When Sr$_{3}$Sc$_{2}$Au$_{2}$O$_{5}$Se$_{2}$ (#139) is calculated with r²SCAN (remark: without LO-TO splitting), the maximum zone-center phonon frequency (no LO-TO splitting) is 752 cm-1. We ran r²SCAN+rVV10 on Sn$_{2}$Ge$_{3}$SeTe$_{4}$ (#160) (remark: without LO-TO splitting) and found that its maximum zone-center phonon frequency (no LO-TO splitting) is 176 cm-1. When B11 TiAu (#129) (uniaxial strain ∥ [001]: +2.4%, transverse dimensions constant) is calculated with HISS (remark: without LO-TO splitting), the maximum zone-center phonon frequency (no LO-TO splitting) is 316 cm-1. When 2H-silicon (under +1.5% shear between [1$\bar{1}$00] and [0001]) is calculated with r²SCAN (remark: without LO-TO splitting), the maximum zone-center phonon frequency (no LO-TO splitting) is 514 cm-1. In the lab, unstrained Si (4-layer polytype, P63/mmc) shows a highest zone-centre phonon of 516 cm⁻¹ (powder, Raman at room temperature).